Relaxed structures from a DFT study of Pd on La's site in LaAlO3 (R-3c)

They can include metastable forms and reference structures, such as a clean host or a free molecule. Learned potentials proposed many of the starting structures, and made any amorphous part.

A periodic cell (Al40La39O120Pd, charge -2, atomic moments summing to 1 μB), relaxed in r2SCAN:
200
Lattice="-2.6844 -4.6495 13.1107 8.0532 7.7492 8.7405 -13.4219 1.5498 4.3702" pbc="T T T"
O -2.913 -0.016 3.295
Pd 0.184 0.319 3.277
O -1.277 2.174 3.261
O 1.468 2.535 3.274
Al -13.421 1.546 4.394
Al -8.055 1.55 4.373
Al -2.66 1.527 4.365
La -2.611 -1.517 5.404
La -0.004 3.042 5.431
O -2.526 3.123 5.436
O -6.784 0.633 5.457
O -9.453 0.921 5.49
O -4.113 0.935 5.472
O -7.87 3.104 5.452
La -5.356 3.092 5.458
O 2.872 3.108 5.451
O -1.471 0.688 5.566
O 1.317 0.944 5.555
Al -0.004 -0.001 6.531
Al -10.768 0.007 6.56
Al -5.359 -0.003 6.551
Al 2.682 4.643 6.551
O -6.634 -0.925 7.633
La -8.058 1.541 7.647
La -2.674 1.543 7.642
O -9.307 3.712 7.639
O -3.947 3.725 7.64
O 1.425 3.72 7.638
O -6.628 4.016 7.649
O -1.262 4.005 7.642
O 4.103 4.007 7.642
O -1.265 -0.916 7.659
O -9.318 -0.639 7.652
O -3.952 -0.635 7.654
O -10.898 1.53 7.663
O -5.539 1.543 7.659
O -0.156 1.536 7.686
La 5.377 6.2 7.659
Al -8.06 -1.547 8.745
Al -2.684 -1.547 8.733
Al -10.748 3.092 8.739
Al -5.369 3.099 8.741
Al 0.006 3.099 8.739
O -1.419 -2.457 9.829
O -4.106 -2.175 9.839
La -10.801 0.026 9.79
O -7.869 0.006 9.824
La -5.365 0.004 9.834
O -2.521 0.013 9.826
La -0.001 -0.004 9.821
O -9.462 2.186 9.825
O -4.11 2.194 9.842
O 1.263 2.189 9.846
O -6.786 2.476 9.845
O -1.423 2.484 9.849
La -8.057 4.645 9.833
O -5.2 4.656 9.824
La -2.686 4.652 9.833
O 0.173 4.656 9.82
La 2.705 4.658 9.837
O -1.414 6.831 9.821
O 3.948 6.842 9.83
O 1.265 7.124 9.842
O 6.603 7.074 9.761
O -13.28 -0.046 9.904
Al -5.37 -3.101 10.929
Al -8.056 1.545 10.923
Al -2.686 1.552 10.929
Al -5.369 6.199 10.93
Al -0.001 6.198 10.923
Al 5.406 6.215 10.939
O -3.951 -3.744 12.003
O -10.907 -1.564 12.037
O -5.535 -1.555 12.027
La -2.686 -1.559 12.018
O -0.174 -1.555 12.028
La -13.426 -1.542 12.006
La -8.052 -1.548 12.018
O -9.317 0.627 12.009
O -3.947 0.627 12.014
O 1.424 0.62 12.015
O -12.008 0.903 12.037
O -6.631 0.912 12.018
O -1.259 0.919 12.016
La -10.743 3.093 12.019
O -8.217 3.092 12.029
La -5.372 3.112 12.03
O -2.857 3.093 12.034
La 0.002 3.101 12.017
O 2.512 3.09 12.034
O -6.636 5.277 12.006
O -1.268 5.271 12.001
O 4.078 5.276 11.991
O -3.947 5.56 12.015
O 1.408 5.558 12.023
O -5.533 7.747 11.999
O -0.175 7.742 12.025
La 2.685 7.743 12.016
La -2.697 7.752 12.024
Al -10.738 -0.004 13.107
Al -5.372 -0.004 13.114
Al -0.002 -0.005 13.112
Al -8.052 4.653 13.112
Al -2.693 4.654 13.115
Al 2.689 4.656 13.113
O -2.523 -3.036 14.111
O -4.037 8.365 14.098
O -7.876 -3.09 14.189
La -5.313 -3.142 14.248
O -9.472 -0.913 14.201
O -4.115 -0.899 14.216
O -12.152 -0.633 14.226
O -6.797 -0.612 14.213
O -1.43 -0.603 14.21
La -2.689 1.545 14.205
O -10.57 1.552 14.199
La -8.055 1.554 14.207
O -5.205 1.566 14.188
O 0.179 1.56 14.191
La 2.692 1.553 14.198
O -6.796 3.739 14.209
O -1.419 3.732 14.199
O 3.948 3.733 14.199
O -9.476 4.02 14.214
O -4.11 4.035 14.216
O 1.265 4.031 14.216
O -7.91 6.201 14.182
O -2.497 6.199 14.196
La -0.01 6.207 14.208
O 2.868 6.206 14.193
La -5.378 6.278 14.26
Al -13.425 -1.55 15.3
Al -8.047 -1.555 15.291
Al -2.683 -1.563 15.296
Al -10.736 3.098 15.3
Al -5.368 3.106 15.296
Al 0.003 3.102 15.295
O -14.698 -2.467 16.354
O -9.324 -2.474 16.371
O -12.01 -2.192 16.4
O -6.633 -2.19 16.387
La -10.745 -0.009 16.395
O -8.225 -0.011 16.4
La -5.369 -0.007 16.39
O -2.863 -0.013 16.402
La 0.006 0.007 16.387
O -6.632 2.169 16.379
O -1.26 2.17 16.378
O -3.942 2.45 16.38
O -9.317 2.457 16.389
O 1.426 2.466 16.384
O -5.524 4.621 16.415
La -2.689 4.646 16.39
O -0.168 4.642 16.399
O 5.202 4.642 16.398
La -8.037 4.679 16.386
La 2.697 4.66 16.378
O -3.927 6.768 16.368
O -6.7 6.993 16.389
Al -2.685 1.54 17.483
Al -8.055 1.55 17.48
Al 2.686 1.552 17.479
Al -5.373 6.239 17.466
La -13.467 -1.583 18.605
O -12.167 0.625 18.576
O -6.798 0.641 18.579
O -1.427 0.627 18.573
O -9.481 0.925 18.58
O -4.111 0.937 18.584
O 1.259 0.928 18.574
O -7.89 3.1 18.568
La -5.37 3.121 18.566
O -2.508 3.104 18.563
La 0.006 3.102 18.575
O 2.852 3.108 18.556
O -4.098 5.288 18.57
O 1.265 5.288 18.571
O -6.78 5.547 18.594
O -1.42 5.581 18.588
Al -10.741 -0.007 19.663
Al -5.365 0.001 19.661
Al -8.052 4.653 19.666
Al -2.683 4.657 19.663
La -2.682 1.54 20.749
O -9.318 3.726 20.745
O -3.947 3.721 20.744
O 1.416 3.723 20.738
O -10.905 1.543 20.763
O -5.537 1.538 20.769
O -0.17 1.542 20.765
La -8.052 1.55 20.757
O -6.636 4.002 20.765
O -1.264 4.01 20.76
Al -5.366 3.097 21.848
Al 0.007 3.104 21.852
O -9.474 2.184 22.934
O -6.785 2.465 22.947
O -5.195 4.649 22.938
La -2.686 4.649 22.941
La -8.051 4.65 22.956

A periodic cell (Al40La39O120Pd, atomic moments summing to 0.9 μB), relaxed in r2SCAN:
200
Lattice="-2.6844 -4.6495 13.1107 8.0532 7.7492 8.7405 -13.4219 1.5498 4.3702" pbc="T T T"
La -5.374 0.033 3.272
O -2.897 0.015 3.292
O -1.336 2.315 3.277
O 1.433 2.519 3.267
Al -2.659 1.56 4.35
Al -8.079 1.576 4.376
La -2.678 -1.452 5.43
O -4.142 0.941 5.45
La -5.356 3.115 5.444
La -0.042 3.069 5.401
O -2.6 3.151 5.44
O 2.875 3.159 5.422
O -6.839 0.676 5.51
O -9.551 1.008 5.482
O -1.483 0.752 5.578
O 1.299 1.045 5.599
Al -5.372 0.014 6.55
Al -0.005 0.062 6.52
Al 2.672 4.664 6.551
O -1.233 -0.977 7.593
O -9.288 -0.611 7.603
O -3.927 -0.647 7.593
Pd -13.006 0.83 7.647
La -2.694 1.581 7.637
O -9.351 3.666 7.611
O 1.42 3.721 7.634
O -3.966 3.76 7.65
O -6.655 3.987 7.63
O -1.273 3.986 7.619
O 4.106 4.011 7.638
La 5.359 6.219 7.65
O -6.61 -0.912 7.662
O -11.05 1.503 7.739
O -5.508 1.546 7.677
O -0.162 1.509 7.744
La -8.006 1.586 7.654
O 2.519 6.189 7.679
Al -8.052 -1.53 8.739
Al -2.69 -1.539 8.724
Al -5.374 3.122 8.742
Al -0.008 3.113 8.736
Al -10.8 3.13 8.76
O -13.26 0.158 9.626
O 6.498 7.145 9.695
O -4.14 -2.127 9.817
O -7.919 0.029 9.809
La -5.371 0.02 9.834
O -2.526 0.049 9.763
La -0.01 0.016 9.824
O -9.486 2.205 9.824
O -6.796 2.484 9.837
La -8.066 4.666 9.834
O -5.248 4.693 9.799
La -2.694 4.657 9.828
O 0.142 4.699 9.784
La 2.679 4.663 9.827
O 1.216 7.167 9.825
O -1.45 -2.43 9.883
La -10.698 0.019 9.885
O -4.117 2.243 9.861
O 1.249 2.241 9.873
O -1.432 2.517 9.86
O 3.877 6.843 9.881
O -1.461 6.877 9.883
Al -5.375 -3.082 10.925
Al -8.058 1.564 10.922
Al -2.687 1.568 10.919
Al 2.667 1.557 10.921
Al -5.374 6.214 10.922
Al -0.003 6.211 10.921
Al 5.373 6.268 10.907
O -3.916 -3.754 11.92
O -12.012 0.843 11.947
La -8.038 -1.549 12.036
La -2.704 -1.53 12.021
O -9.321 0.636 12.011
O -3.957 0.638 11.985
O 1.413 0.639 12.015
O -6.637 0.902 11.993
O -1.267 0.89 11.983
La -10.758 3.116 12.012
O -8.213 3.097 12.031
La -5.369 3.102 12.012
La 0 3.103 12.011
O 2.556 3.096 12.045
O -6.628 5.29 12.024
O -1.243 5.262 12.014
O -3.935 5.531 11.967
O 1.454 5.555 11.968
La -2.683 7.752 11.965
La -13.428 -1.557 12.075
O -10.871 -1.572 12.062
O -5.515 -1.56 12.055
O -0.152 -1.567 12.06
O -2.839 3.082 12.068
O 4.185 5.275 12.053
O -5.461 7.725 12.087
O -0.17 7.728 12.076
Al -2.74 -4.612 13.145
Al -10.75 0.008 13.112
Al -5.378 0.018 13.108
Al -0.012 0.012 13.111
Al -8.066 4.66 13.111
Al -2.687 4.662 13.105
Al 2.699 4.667 13.111
O -2.602 -2.992 14.089
O -2.551 6.281 14.125
La -10.738 -3.08 14.207
O -7.92 -3.058 14.165
O -9.495 -0.861 14.239
O -4.115 -0.823 14.22
O -12.186 -0.614 14.202
O -6.811 -0.592 14.211
O -1.431 -0.607 14.207
La -2.693 1.535 14.201
O -10.628 1.587 14.154
La -8.068 1.56 14.199
O -5.225 1.605 14.154
O 0.124 1.594 14.167
La 2.67 1.563 14.209
O -6.802 3.772 14.215
O -1.444 3.799 14.247
O -9.481 4.027 14.211
O 1.241 4.046 14.185
O -4.12 4.07 14.222
O -7.904 6.22 14.212
La -5.408 6.179 14.153
La 0.024 6.203 14.185
O 2.808 6.236 14.168
La -5.324 -3.082 14.263
O 3.911 3.764 14.251
O -4.243 8.464 14.407
Al -2.708 -1.567 15.313
Al -13.434 -1.541 15.322
Al -8.065 -1.535 15.297
Al -5.385 3.111 15.293
Al 0.001 3.118 15.288
Al -2.623 7.736 15.271
O -11.99 -2.204 16.343
O 1.43 2.449 16.341
O -6.513 7.223 16.297
O -14.656 -2.507 16.445
O -9.33 -2.474 16.378
O -6.662 -2.193 16.368
La -10.755 0.003 16.399
O -8.222 -0.01 16.43
La -5.364 -0.014 16.381
O -2.823 0.029 16.399
La -0.023 0.024 16.394
O -6.646 2.18 16.366
O -1.268 2.224 16.395
O -9.33 2.436 16.356
O -3.958 2.465 16.365
La -8.104 4.623 16.376
O -5.567 4.645 16.427
La -2.645 4.586 16.386
O 5.209 4.617 16.445
O -0.136 4.656 16.41
La 2.69 4.665 16.386
O -3.887 6.735 16.387
Al -8.064 1.562 17.478
Al -2.695 1.558 17.484
Al 2.672 1.563 17.482
Al -5.388 6.141 17.507
O -10.583 -1.503 18.528
O -2.568 3.145 18.538
O -7.908 3.162 18.518
O 2.812 3.151 18.517
O -1.459 5.596 18.548
La -13.515 -1.503 18.609
O -12.175 0.682 18.604
O -6.809 0.706 18.607
O -1.441 0.677 18.596
O -4.124 0.941 18.573
O -9.49 0.962 18.596
O 1.243 0.965 18.581
La -5.384 3.079 18.578
La 0.003 3.114 18.584
O -4.162 5.349 18.649
O 1.229 5.326 18.619
O -6.832 5.675 18.559
Al -10.759 0.002 19.663
Al -5.38 0.013 19.665
Al -8.066 4.678 19.66
Al -2.693 4.661 19.672
O -6.614 4.004 20.696
O -1.242 4.004 20.707
O -10.905 1.516 20.814
O -5.512 1.543 20.786
La -2.684 1.544 20.752
La -8.068 1.553 20.753
O -9.309 3.706 20.752
O -3.933 3.726 20.773
O 1.435 3.722 20.762
Al -5.377 3.108 21.84
Al -0.007 3.114 21.854
O -6.816 2.495 22.929
O -5.251 4.686 22.91
O -9.494 2.245 22.995
La -8.077 4.664 22.951

A periodic cell (Al16La15O48Pd, charge -1, atomic moments summing to 1.9 μB), relaxed in r2SCAN with forces of up to 0.13 eV/Å left:
80
Lattice="-5.3688 3.0997 8.7405 -5.3688 -3.0997 -8.7405 0 -6.1993 8.7405" pbc="T T T"
Al -5.37 -3.097 -8.728
Pd -5.323 -3.188 -4.924
O -5.149 -4.644 -3.28
O -6.773 -2.502 -3.334
O -4.115 -2.163 -3.283
Al -5.364 -3.088 -2.141
La -5.366 -6.224 -1.089
O -6.631 -4.021 -1.127
O -3.947 -3.693 -1.073
La -8.084 -1.534 -1.092
O -5.572 -1.538 -1.118
La -2.654 -1.529 -1.098
O -5.225 -7.7 0.997
O -9.429 -0.938 0.986
O -1.474 -0.661 0.964
O -6.788 -5.548 1.072
O -4.105 -5.281 1.073
O -7.861 -3.087 1.063
La -5.368 -3.106 1.104
O -2.489 -3.124 1.127
O -4.114 -0.959 1.056
O -6.78 -0.608 1.106
Al -5.368 -6.24 2.177
Al -8.088 -1.538 2.176
Al -2.64 -1.512 2.175
La -8.03 -4.665 3.245
La -2.699 -4.652 3.249
O -9.272 -2.552 3.245
La -5.37 0.004 3.243
O -2.935 0.034 3.216
O -6.657 -7.066 3.255
O -3.919 -6.779 3.255
O -5.515 -4.635 3.255
O -3.916 -2.456 3.285
O -6.617 -2.172 3.269
O -1.206 -2.078 3.267
O -8.263 -0.019 3.269
Al -5.361 -3.1 4.361
La -5.379 -6.211 5.414
O -2.511 -6.201 5.431
O -9.49 -4.037 5.427
O -6.794 -3.741 5.441
O -1.432 -3.698 5.425
La -8.029 -1.549 5.424
La -2.687 -1.549 5.417
O -6.789 0.628 5.422
O -4.08 0.898 5.447
O -7.875 -6.22 5.467
O -4.115 -4.022 5.452
O -5.209 -1.56 5.462
Al -8.056 -4.647 6.54
Al -2.688 -4.648 6.532
Al -5.364 -0.003 6.537
O -9.323 -5.552 7.613
O -3.945 -5.581 7.617
O -1.256 -5.279 7.593
O -8.239 -3.077 7.597
O -2.849 -3.102 7.634
O -6.639 -0.901 7.629
O -3.946 -0.633 7.635
O -5.518 1.561 7.592
O -6.632 -5.258 7.651
La -5.365 -3.097 7.661
Al -5.365 -6.193 8.726
Al -8.048 -1.552 8.727
Al -2.685 -1.545 8.723
La -8.123 -4.69 9.848
O -5.146 -4.652 9.82
O -6.796 -2.512 9.783
O -4.108 -2.158 9.826
La -2.619 -4.673 9.855
La -5.362 0.062 9.853
Al -5.373 -3.098 10.894
O -6.641 -4.038 11.973
O -3.969 -3.697 12.032
O -5.588 -1.537 11.978
Al -8.07 -4.654 13.066
Al -2.672 -4.656 13.06
Al -5.359 0.005 13.064
La -5.369 -3.112 14.184

A periodic cell (Al40La39O120Pd, charge -1, atomic moments summing to 1.9 μB), relaxed in r2SCAN:
200
Lattice="-2.6844 -4.6495 13.1107 8.0532 7.7492 8.7405 -13.4219 1.5498 4.3702" pbc="T T T"
Al -0.001 0.002 0.031
La -5.375 0.006 3.266
O -2.931 0.021 3.252
O -1.28 2.221 3.272
O 1.461 2.528 3.271
Pd 0.023 -0.068 3.847
Al -2.672 1.544 4.337
Al -8.057 1.556 4.37
O -1.412 0.609 5.438
La -0.008 3.095 5.418
O -6.779 0.639 5.456
O -9.458 0.923 5.482
O -4.087 0.917 5.472
O 1.249 0.931 5.466
O -7.868 3.104 5.454
La -5.359 3.095 5.452
O -2.513 3.085 5.474
O 2.852 3.087 5.471
Al -10.772 0.014 6.561
Al -5.361 0 6.55
Al 0.005 0.006 6.608
Al 2.682 4.648 6.55
O -6.625 -0.913 7.644
O -1.255 -0.922 7.635
O -9.306 -0.626 7.65
O -3.942 -0.629 7.646
La -8.053 1.548 7.635
O -5.527 1.553 7.644
O -0.183 1.554 7.641
O -9.307 3.718 7.644
O -3.947 3.74 7.646
O 1.427 3.73 7.647
O -6.63 4.02 7.647
O -10.919 1.54 7.651
La -2.704 1.563 7.655
O -1.262 4.025 7.651
O 4.107 4.022 7.655
La 5.379 6.208 7.652
Al -8.049 -1.549 8.737
Al -2.683 -1.548 8.73
Al -10.753 3.094 8.715
Al -5.374 3.104 8.739
Al -0.001 3.103 8.732
O 6.577 7.083 9.727
O -1.419 -2.461 9.817
O -4.11 -2.179 9.82
O -13.224 0.003 9.84
La -10.719 0.003 9.799
O -7.887 0 9.832
La -5.368 -0.001 9.834
O -2.516 0.011 9.817
La -0.004 -0.003 9.849
O -9.487 2.179 9.829
O -4.106 2.185 9.822
O 1.256 2.174 9.826
O -6.795 2.468 9.828
O -1.425 2.476 9.833
La -8.06 4.65 9.826
O -5.207 4.649 9.832
La -2.687 4.656 9.836
O 0.171 4.65 9.828
La 2.698 4.661 9.833
O -1.421 6.83 9.821
O 3.931 6.812 9.824
O 1.257 7.122 9.828
Al -5.368 -3.098 10.924
Al 2.683 1.547 10.922
Al -8.053 1.551 10.921
Al -2.686 1.553 10.924
Al -5.369 6.202 10.923
Al -0.001 6.2 10.921
Al 5.405 6.234 10.927
O -3.943 -3.735 11.987
La -8.039 -1.555 12.024
La -2.687 -1.562 12.023
O -10.908 -1.545 12.013
O -5.529 -1.543 12.011
O -0.163 -1.543 12.006
O -9.31 0.634 12.015
O -3.945 0.636 12.008
O 1.425 0.632 12.017
O -11.993 0.934 12.024
O -6.628 0.923 12.015
O -1.257 0.921 12.011
La -10.717 3.115 12.027
O -8.219 3.106 12.008
La -5.369 3.114 12.027
O -2.855 3.102 12.016
La -0.003 3.104 12.015
O 2.521 3.102 12.01
O -6.632 5.291 12.015
O -1.257 5.276 12.008
O 4.127 5.282 12.027
O -3.942 5.569 12.01
O 1.429 5.567 12.011
O -0.168 7.747 12.02
O -5.526 7.756 11.986
La -2.697 7.76 12.026
Al -10.735 0.002 13.104
Al -5.367 0.001 13.107
Al 0 -0.008 13.112
Al -8.043 4.656 13.112
Al -2.689 4.654 13.11
Al 2.686 4.652 13.107
O -2.535 -3.045 14.116
O -4.052 8.361 14.108
La -10.737 -3.099 14.201
O -7.874 -3.1 14.204
La -5.3 -3.131 14.238
O -9.474 -0.922 14.19
O -4.108 -0.896 14.202
O -12.159 -0.633 14.201
O -6.796 -0.62 14.201
O -1.426 -0.62 14.197
O -10.568 1.547 14.205
La -8.051 1.548 14.203
La -2.686 1.533 14.201
La 2.685 1.549 14.2
O -5.2 1.559 14.197
O 0.169 1.551 14.198
O -6.8 3.717 14.192
O -1.422 3.729 14.196
O 3.942 3.729 14.2
O -9.481 4.012 14.194
O -4.114 4.035 14.205
O 1.26 4.019 14.195
O -7.884 6.184 14.231
O -2.497 6.199 14.194
La -0.009 6.211 14.203
O 2.854 6.198 14.202
La 5.369 6.201 14.166
La -5.365 6.277 14.237
Al -2.682 -1.589 15.301
Al -13.424 -1.548 15.297
Al -8.048 -1.549 15.288
Al -5.372 3.111 15.287
Al 0.002 3.102 15.289
O -14.69 -2.458 16.361
O -9.322 -2.462 16.375
O -12.004 -2.189 16.386
O -6.641 -2.16 16.403
La -10.746 -0.012 16.394
O -8.23 0.006 16.379
La -5.358 -0.002 16.373
O -2.846 0.011 16.38
La 0 0.006 16.378
O -6.631 2.183 16.381
O -1.259 2.189 16.385
O -9.314 2.475 16.388
O -3.95 2.476 16.389
O 1.428 2.47 16.379
La -2.672 4.645 16.374
La -8.06 4.65 16.377
O -5.562 4.655 16.383
O -0.154 4.653 16.382
La 2.689 4.652 16.385
O 5.205 4.652 16.38
O -3.905 6.757 16.377
O -6.597 7.181 16.39
Al -8.052 1.549 17.474
Al 2.684 1.549 17.474
Al -2.683 1.553 17.477
Al -5.359 6.207 17.453
La -13.491 -1.589 18.613
O -12.164 0.623 18.569
O -6.79 0.627 18.564
O -1.427 0.628 18.567
O -9.477 0.923 18.571
O -4.108 0.915 18.567
O 1.255 0.91 18.56
O -7.882 3.102 18.568
La -5.368 3.103 18.565
O -2.519 3.099 18.575
La 0.005 3.098 18.573
O 2.841 3.101 18.56
O -4.12 5.281 18.577
O 1.261 5.285 18.569
O -6.794 5.589 18.562
O -1.423 5.567 18.57
Al -10.743 -0.005 19.657
Al -5.365 0 19.661
Al -8.052 4.655 19.66
Al -2.685 4.654 19.662
O -10.902 1.548 20.75
O -5.534 1.554 20.746
O -0.173 1.554 20.747
O -9.312 3.731 20.749
O 1.422 3.733 20.748
O -6.624 4.021 20.746
La -2.681 1.548 20.753
La -8.057 1.551 20.753
O -3.942 3.733 20.755
O -1.259 4.025 20.759
La -5.368 6.18 20.77
Al -5.368 3.098 21.844
Al 0.008 3.105 21.849
O -9.477 2.179 22.929
O -6.791 2.462 22.926
O -5.204 4.655 22.927
La -8.057 4.65 22.96

A periodic cell (Al40La39O120Pd, charge -1, atomic moments summing to 1.9 μB), relaxed in r2SCAN with forces of up to 0.10 eV/Å left:
200
Lattice="-2.6844 -4.6495 13.1107 8.0532 7.7492 8.7405 -13.4219 1.5498 4.3702" pbc="T T T"
Al -0.011 0.006 0.027
La -5.371 0.014 3.267
O -2.921 0.007 3.272
O 1.407 2.525 3.327
Al -2.648 1.539 4.353
Al -8.061 1.56 4.372
La -2.654 -1.496 5.429
O -6.741 0.653 5.402
La -0.013 3.036 5.404
O -7.843 3.112 5.448
O -1.415 0.704 5.495
O -9.419 0.928 5.54
O -4.065 0.907 5.509
La -5.347 3.099 5.452
O -2.528 3.119 5.461
O 2.898 3.115 5.453
O 1.351 0.959 5.607
Al -10.721 0.013 6.535
Al -5.367 0.004 6.548
Al -0.003 0.03 6.533
Al 2.676 4.649 6.55
O -6.688 -0.896 7.584
O -1.301 -0.934 7.574
La -8.041 1.565 7.648
O -5.556 1.555 7.646
La -2.683 1.556 7.632
O -9.361 3.714 7.588
O 1.38 3.732 7.596
O -3.996 3.753 7.603
O -9.382 -0.632 7.713
O -3.997 -0.643 7.695
Pd -13.163 0.977 7.735
O -0.192 1.535 7.694
O -10.978 1.55 7.66
O -6.681 4.009 7.7
O -1.307 4.004 7.689
O 4.066 4.015 7.694
La 5.368 6.219 7.655
Al -8.056 -1.541 8.739
Al -2.685 -1.547 8.731
Al -10.778 3.099 8.739
Al -5.368 3.106 8.742
Al 0 3.104 8.738
O -1.372 -2.449 9.775
O -13.24 0.038 9.778
La -10.722 0.022 9.845
O -7.86 0.004 9.831
La -5.359 0.005 9.832
O -2.486 0.016 9.808
La -0.001 -0.001 9.825
O -9.425 2.188 9.766
O -4.066 2.205 9.787
O 1.297 2.203 9.804
La -8.06 4.649 9.832
O -5.181 4.658 9.831
La -2.682 4.653 9.828
O 0.193 4.664 9.819
La 2.697 4.658 9.827
O 3.974 6.835 9.781
O -1.38 6.85 9.78
O 6.631 7.064 9.796
O -4.059 -2.18 9.885
O -6.746 2.459 9.883
O -1.383 2.483 9.895
O 1.299 7.121 9.885
Al -5.371 -3.096 10.926
Al 2.677 1.549 10.924
Al -8.054 1.553 10.923
Al -2.686 1.556 10.92
Al -5.371 6.203 10.919
Al -0.003 6.205 10.922
Al 5.383 6.227 10.922
O -3.996 -3.75 12.043
La -13.431 -1.552 12.043
O -10.934 -1.558 12.024
La -8.045 -1.561 12.026
La -2.699 -1.552 12.032
O -5.564 -1.548 12.017
O -0.196 -1.55 12.018
O -9.367 0.64 11.958
O -3.997 0.644 11.953
O 1.379 0.64 11.972
La -10.751 3.104 12.017
O -8.248 3.102 12.015
La -5.377 3.101 12.019
O -2.884 3.101 12.026
La -0.005 3.102 12.016
O 2.499 3.099 12.025
O -6.672 5.299 11.976
O -1.305 5.285 11.963
O 4.07 5.29 11.97
O -5.547 7.749 12.003
O -0.204 7.746 12.03
La -2.699 7.761 12.005
O -12.063 0.871 12.056
O -6.684 0.906 12.069
O -1.308 0.911 12.06
O -3.985 5.564 12.061
O 1.379 5.557 12.06
Al -10.741 -0.002 13.108
Al -5.371 -0.001 13.11
Al -0.004 -0.005 13.11
Al -8.059 4.651 13.108
Al -2.689 4.654 13.112
Al 2.689 4.657 13.11
O -2.522 -3.045 14.125
O -9.423 -0.9 14.141
O -4.061 -0.878 14.148
O -4.032 8.392 14.11
La -10.734 -3.098 14.198
O -7.851 -3.092 14.192
O -1.383 -0.632 14.247
La -8.055 1.547 14.209
La -2.684 1.53 14.203
O -10.561 1.553 14.191
O -5.175 1.565 14.188
O 0.187 1.557 14.196
La 2.683 1.554 14.205
O -6.757 3.741 14.154
O -1.387 3.746 14.159
O 3.984 3.742 14.156
O 1.299 4.02 14.248
O -7.874 6.188 14.213
La -5.39 6.226 14.18
O -2.481 6.204 14.208
La 0.01 6.209 14.191
O 2.874 6.205 14.198
La -5.298 -3.129 14.254
O -12.108 -0.649 14.264
O -6.748 -0.625 14.259
O -9.438 4.007 14.251
O -4.074 4.034 14.258
Al -8.051 -1.55 15.289
Al -2.69 -1.587 15.309
Al -13.427 -1.546 15.306
Al -5.374 3.104 15.29
Al 0.001 3.105 15.29
O -14.74 -2.457 16.321
O -9.381 -2.457 16.313
O -4.043 -2.359 16.34
O -6.678 2.188 16.33
O -1.306 2.212 16.343
O -4.013 6.84 16.312
O -12.061 -2.198 16.448
O -6.7 -2.198 16.445
La -10.752 -0.008 16.399
O -8.257 -0.004 16.395
La -5.36 -0.024 16.384
O -2.866 0.024 16.375
La -0.015 0.003 16.39
O -9.363 2.456 16.431
O -3.989 2.471 16.431
O 1.382 2.47 16.426
La -8.082 4.645 16.376
O -5.576 4.647 16.396
La -2.669 4.621 16.379
O 5.17 4.641 16.4
O -0.195 4.661 16.384
La 2.689 4.662 16.381
O -6.683 7.105 16.433
Al -2.686 1.548 17.48
Al -8.056 1.551 17.476
Al 2.678 1.553 17.477
Al -5.393 6.155 17.492
O -12.123 0.641 18.527
O -1.392 0.641 18.528
O -6.757 0.661 18.532
O -4.064 5.31 18.514
O 1.311 5.3 18.512
La -13.488 -1.556 18.615
O -9.441 0.929 18.628
O -4.073 0.92 18.616
O 1.295 0.927 18.621
O -7.862 3.115 18.558
La -5.371 3.079 18.566
O -2.497 3.109 18.565
La 0.006 3.1 18.573
O 2.874 3.11 18.555
O -6.749 5.579 18.636
O -1.377 5.561 18.625
Al -10.747 -0.004 19.661
Al -5.37 0.002 19.662
Al -8.059 4.659 19.664
Al -2.687 4.654 19.663
La -2.688 1.538 20.744
O -9.361 3.73 20.701
O -3.999 3.74 20.693
O 1.365 3.737 20.685
O -10.937 1.543 20.765
La -8.062 1.55 20.753
O -0.203 1.549 20.761
O -5.557 1.55 20.756
O -6.678 4.005 20.799
O -1.312 4.006 20.807
Al -5.372 3.1 21.842
Al 0.002 3.107 21.851
O -9.438 2.196 22.893
O -5.182 4.657 22.931
O -6.749 2.461 22.983
La -8.059 4.657 22.957

A periodic cell (Al16La15O48Pd, charge -1, atomic moments summing to 1.9 μB), relaxed in r2SCAN with forces of up to 0.18 eV/Å left:
80
Lattice="-5.3688 3.0997 8.7405 -5.3688 -3.0997 -8.7405 0 -6.1993 8.7405" pbc="T T T"
Pd -5.369 -3.403 -5.009
O -6.673 -2.5 -3.467
O -5.142 -4.697 -3.253
O -3.997 -2.25 -3.194
Al -5.359 -3.102 -2.176
O -6.729 -3.97 -1.211
O -5.599 -1.526 -1.184
La -5.375 -6.24 -1.095
La -8.086 -1.554 -1.09
La -2.676 -1.551 -1.097
O -4.044 -3.737 -0.985
Al -5.376 -0.015 -0.027
Al -0.009 -0.015 0.019
O -9.392 -0.949 0.944
O -5.229 -7.742 1.033
O -6.701 -5.545 0.953
O -4.081 -0.989 0.976
O -1.434 -0.732 0.989
O -4.025 -5.372 1.12
O -7.86 -3.134 1.095
La -5.375 -3.122 1.097
O -6.736 -0.69 1.111
O -2.486 -3.17 1.153
Al -5.377 -6.261 2.171
Al -8.082 -1.552 2.17
Al -2.666 -1.529 2.154
O -6.785 -6.961 3.185
O -5.525 -4.627 3.198
O -9.337 -2.505 3.213
O -3.965 -2.429 3.245
O -8.194 -0.012 3.235
La -5.396 -0.007 3.232
O -2.95 0.044 3.168
O -4.008 -6.815 3.344
La -8.036 -4.683 3.251
La -2.712 -4.689 3.253
O -6.67 -2.205 3.32
O -1.268 -2.094 3.325
Al -5.362 -3.124 4.35
Al -8.082 1.513 4.33
Al -2.674 1.526 4.311
O -9.436 -4.075 5.35
O -6.694 0.634 5.345
La -5.368 -6.265 5.401
O -4.061 -4.052 5.365
La -8.023 -1.558 5.405
La -2.691 -1.559 5.416
O -7.86 -6.277 5.515
O -2.493 -6.242 5.463
O -6.743 -3.812 5.464
O -1.379 -3.761 5.456
O -5.2 -1.609 5.494
O -3.989 0.806 5.502
Al -8.056 -4.668 6.538
Al -2.695 -4.666 6.523
Al -5.362 -0.024 6.537
O -8.264 -3.065 7.549
O -4.011 -5.552 7.574
O -9.383 -5.524 7.588
La -5.38 -3.123 7.642
O -2.879 -3.092 7.584
O -6.733 -0.85 7.563
O -5.529 1.567 7.563
O -6.699 -5.266 7.728
O -1.319 -5.292 7.662
O -4.04 -0.66 7.734
Al -8.051 -1.575 8.719
Al -2.695 -1.565 8.714
O -6.716 -2.515 9.69
La -8.125 -4.713 9.85
La -2.622 -4.695 9.832
La -5.366 0.029 9.842
O -5.141 -4.704 9.861
O -4.021 -2.252 9.888
Al -5.378 -3.118 10.896
O -6.729 -3.98 11.921
O -5.602 -1.52 11.932
O -4.067 -3.73 12.133
Al -5.358 -0.04 13.073
La -5.375 -3.139 14.196
